Calculated properties

According to PBEsol, Ni5Hf (Cmmm) has a formation energy of -0.30 eV per atom.

At the PET-OMat-S+D3(BJ) (machine-learned potential) level, Cu2TeI6 (R-3) shows a shear modulus (Hill average) of 8.69 GPa, a Young's modulus (Hill average) of 22.53 GPa, an elastic constant C11 of 43.01 GPa, an elastic constant C12 of 18.05 GPa, an elastic constant C13 of 8.43 GPa and an elastic constant C33 of 22.82 GPa.

According to HISS, Sc4S (R-3m) (remark: without LO-TO splitting) has a highest zone-center phonon of 336 cm⁻¹.

At the vdW-DF2 level, Ni2ScSi2 (I4/mmm) shows a formation energy of -0.58 eV per atom.

According to r2SCAN, ordered HfZn0.5Cd0.5 (P4/mmm) (constrained to the Hf2ZnIn lattice) (remark: doubtful: two programs disagree under PBEsol) has a resistivity times mean free path, ρλ (along c) of 19.38 10⁻¹⁶ Ω m².

According to PBEsol, NbAlO4 (F-43m) has a Poisson's ratio (Hill average) of 0.399, a longitudinal speed of sound in a polycrystal of 7.519 km/s, a transverse speed of sound in a polycrystal of 3.077 km/s and an elastic Debye temperature of 361.4 K.

At the PBEsol level, AlSbAs2 (Cm) shows a mean distance from the Al site to its 5 nearest neighbours of 2.586 Å.

Experiment gives unstrained InS (Pnnm) a volume of 23.29 Å³/atom (diffraction). At the optB88-vdW level, InS (Pnnm) (-0.5% biaxial strain parallel to (100)) shows a volume of 24.6 Å³ per atom.